At the DFT-LDA level, Co3GeSi2Ta3 (space group P-6) shows an E_form of -0.61 eV per atom.

At the mBJ level, ordered Ba0.5Sr0.5TiO3 (space group I4mm) (applied [001]–[100] shear of +1.5%) shows an effective mass of electrons of 1.09 m_0.

According to MACE-MPA-0 (machine-learned potential), Au5K (space group P6/mmm) (remark: without LO-TO splitting) has an ω_max(Γ) of 154 cm⁻¹.

At the DFT-LDA level, As2Ge2Te5 (space group P-3m1) (uniaxial [11-20] strain of +3%) (remark: doubtful: the gap is so narrow that the bands may be crossed or inverted) shows a calculated minimum direct band gap of 0.080 eV.

According to GGA-PBE, rutile O2Sn (+3% (001) biaxial strain) (remark: without LO-TO splitting) has an ω_max(Γ) of 637 cm⁻¹. In the lab, unstrained O2Sn (rutile, P42/mnm) shows a highest zone-centre phonon of 782 cm⁻¹ (single crystal, B2g).

According to GGA-PBE, Cu3NbSe3S (space group R3m) (+2% biaxial strain in the (11-20) plane) has an average volume per atom of 23.5 Å3/atom.

At the PET-OMAD-S+D3(BJ) (machine-learned potential) level, ordered Ga0.75Al0.25P0.75As0.25 (space group R3m) (+1% (0001) biaxial strain) shows a strain-induced change in total energy of 2.087 meV atom⁻¹ and a direction-averaged in-plane stress σ_ip (positive for tension) of 1.658 GPa.

According to r2SCAN+D3(BJ), B5GaN3P3 (space group P3m1) (at 3 GPa) has a lattice parameter along the a axis of 2.761 Å, a cell length c of 17.27 Å, a ρ of 3.766 g cm⁻³, a mean nearest-neighbor separation of 1.732 Å, a smallest first-neighbour distance of boron of 1.543 Å and a distance from boron to the furthest atom in its first coordination sphere of 1.890 Å.

At the GGA-PBEsol level, β-NiZn (space group Pm-3m) (remark: doubtful) shows a second-order elastic constant C11 of 164.8 GPa.

At the GGA-PBE level, Cl3Li2P3Ta2 (space group Amm2) shows an average volume per atom of 18.7 Å3/atom.

According to SCAN, AlLa2O6Y (space group P-6m2) has an average volume per atom of 15.1 Å3/atom.

At the HSE06+D3(BJ) level, BrCl2Na3 (space group P-6m2) (-1.5% (0001) biaxial strain) shows a calculated band gap E_g of 5.20 eV.

At the DFT-LDA level, SiTeZr (space group P4/nmm) (uniaxial [110] strain of -3%) shows a lowest zone-center optical phonon frequency (negative if imaginary) of 81.36 cm⁻¹.

According to GGA-PBEsol, ordered CdS0.5Se0.5 (space group I2_12_12_1) (+2% (001) biaxial strain) has a hole eff. mass (directional harmonic avg.) of 0.184 m_0, a strain-induced change in total energy of 2.659 meV atom⁻¹ and a direction-averaged in-plane stress σ_ip (positive for tension) of 0.848 GPa.

At the GGA-PBE level, CrMnTe2 (space group Pmma) (initial space group: Pmma) shows an average volume per atom of 22.8 Å3/atom.

According to r²SCAN, ordered Ba0.5Sr0.5ZrO3 (space group Pmm2) (-1.5% (001) biaxial strain) (remark: doubtful) has a hole eff. mass (directional harmonic avg.) of 1.346 m_0.

At the GGA-PBEsol level, ordered Hg0.5Cd0.5BaO2 (space group P4/mmm) (keeping the HgBa2CuO4 lattice) shows a calculated band gap E_g of 0.00 eV.

At the GGA-PBE level, B4CdOs4Pb (space group Cmmm) shows an E_form of 0.30 eV per atom.

At the PBE+D3(BJ) level, 3R-MoSSe (space group R3m) (+2% biaxial strain in the (0001) plane, other dimensions held) shows a static dielectric constant of 14.5.

At the vdW-DF-cx level, Li2SnWO6 (space group R3) shows an E_form of -2.15 eV per atom.

According to mBJ, GaInMg3O6 (space group R3m) (remark: doubtful) has a hole eff. mass (directional harmonic avg.) of 2.671 m_0.

At the r²SCAN level, FeNiV6 (space group Pm-3) (remark: doubtful: the average over energy may be far from the value at the Fermi level itself, and can even change the other way) shows an electronic density of states near the Fermi level (within about 0.2 eV) of 0.748 states/eV per atom.

According to SevenNet-0 (machine-learned potential), BaPbHf2O6 (space group P4/mmm) (+1.6% biaxial strain in the (001) plane) has a strain-induced change in total energy of 7.768 meV atom⁻¹ and a direction-averaged in-plane stress σ_ip (positive for tension) of 5.153 GPa.

According to DFT-LDA, CoMgO2 (space group Pmmm) (+2% (100) biaxial strain, out-of-plane dimension fixed) has a net magnetic moment μ of 0.00 μB/atom.

According to DFT-LDA, Ge2I3S2Sb (space group Cmcm) (at 1 GPa) has an effective mass of electrons of 0.20 m_0.

According to LAK, Pt (space group Fm-3m) has a compression modulus of 208 GPa. Experiment gives it a bulk modulus of 288.4 GPa (extrapolated to 0 K).

According to GGA-PBEsol, ordered Cd0.2Hg0.2Zn0.6Te (space group Cc) has a ρ of 6.316 g cm⁻³, a mean nearest-neighbor separation of 2.660 Å, a lattice parameter along the a axis of 7.638 Å, a b of 21.98 Å, a cell length c of 7.638 Å and a cell angle beta (conventional cell) of 109.8 °.

At the DFT-LDA level, Ag2SeBr6 (space group Fm-3m) shows a lowest zone-center optical phonon frequency (negative if imaginary) of -101.5 cm⁻¹.

According to HSE06@PBE, TlSe-type InS2Tl has a calculated band gap E_g of 1.42 eV. When InS2Tl (layered, C2/c) is measured, the band gap is 2.28 eV (fundamental absorption edge).

At the rev-vdW-DF2 level, B2NP (space group R3m) (uniaxial [0001] strain of +1.6%) shows an average volume per atom of 9.0 Å3/atom.

According to GGA-PBE, ZrFe6Ge6 (space group P6/mmm) (+1.5% shear strain between [1-100] and [11-20]) has a calculated band gap E_g of 0.00 eV.

At the GGA-PBE level, Mn3WZn4 (space group P4/mmm) shows an electronic density of states near the Fermi level (within about 0.2 eV) of 0.541 states/eV per atom, a spin polarisation of the electronic states near the Fermi level of -11.47 % and a maximum site-projected spin moment of 3.083 μB.